DFT results

When wurtzite-stannite Cu2CdSiS4 is calculated with DD-r2SCANH, the calculated widest gap near the Fermi level is 2.526 eV and the calculated gap between filled and empty levels is 2.526 eV. When it is measured, the band gap is 2.52 eV (powder, UV/Vis/NIR diffuse reflectance). We ran r2SCAN-L on neutral interstitial O in LiLuNiSn (F-43m) (32-atom host supercell, chemical potentials taken from the elemental phases) (remark: doubtful: it includes the strain energy of another functional's geometry) and found that its defect formation energy is -2.28 eV.